Computed values

orthorhombic MgSiN2 (Pna21)
functional: PET-OMAD-S (machine-learned potential)
volume per atom: 11 Å^3/atom

CuAlTe2 (I-42d, No. 122), -1.5% [001] uniaxial strain
functional: hybrid DFT (HSE06)
volume per atom: 28 Å^3/atom

La3AuN3 (P4/mmm, No. 123)
functional: DFT-PBEsol
volume per atom: 18 Å^3/atom

chlorothiazide form I (C7H6ClN3O4S2), +1% equibiaxial strain in (001)
functional: HSE06+D3
volume per atom: 11 Å^3/atom
experiment: unstrained C7H6ClN3O4S2 (P1): volume 11.34 Å³/atom (130 K, diffraction)